Calculated properties

MoRhAg (Imm2) by HSE06 hybrid DFT => enthalpy of formation 0.24 eV/atom
pyrite-type MgO2 by DFT-LDA => volume per atom 9.1 Å³/atom
VPd3Cu2 (P4/mmm) by WC => density of states within about 0.2 eV of the Fermi energy 0.792 states/eV per atom
YTaSbO (P4/nmm) by SevenNet-l3i5 (machine-learned potential) => enthalpy of formation -1.44 eV/atom
B3AlP2As2 (R3m) by r2SCAN meta-GGA => enthalpy of formation -0.14 eV/atom
Sr3V2O8 (R-3m), -3% equibiaxial strain in (10-10) by DFT (PBEsol) => energy relative to the unstrained structure 15.28 meV/atom, mean in-plane stress (negative in compression) -6.050 GPa
Cs2MoOF5 (I4mm), -1.2% biaxial strain in the (001) plane by DFT (PBEsol) => calculated bandgap energy 1.00 eV
IrAlF6 (R-3) by SCAN+rVV10 (remark: doubtful: it includes the strain energy of another functional's geometry) => enthalpy of formation -2.67 eV/atom
Nb10SnPb (C2/m) by r2SCAN meta-GGA => Sn–neighbour distance averaged over the 14 closest atoms 3.102 Å, Pb–neighbour distance averaged over the 14 closest atoms 3.111 Å
AgGaGeSeS3 (P1) by r2SCAN meta-GGA (remark: doubtful) => m_h* (harmonic average over directions) 1.721 m₀
L12 Mn3Ge (Pm-3m), ε = +2.4% along [001], all other strain components zero by r2SCAN+SOC => density of states within about 0.2 eV of the Fermi energy 0.705 states/eV per atom, highest spin moment of any atom 3.236 μ_B, maximum absolute local orbital moment 0.003 μ_B [expt.: unstrained Mn3Ge (Pm-3m): ordered moment 0.87 μB (powder, for Mn, saturation magnetisation per Mn)]
TlYS2 (R3m) by HSE06 hybrid DFT => density 5.625 g cm⁻³, average nearest-neighbor distance 2.858 Å, lattice parameter a 4.003 Å, cell length c 22.81 Å, mean distance between the thallium site and the 6 closest atoms 3.271 Å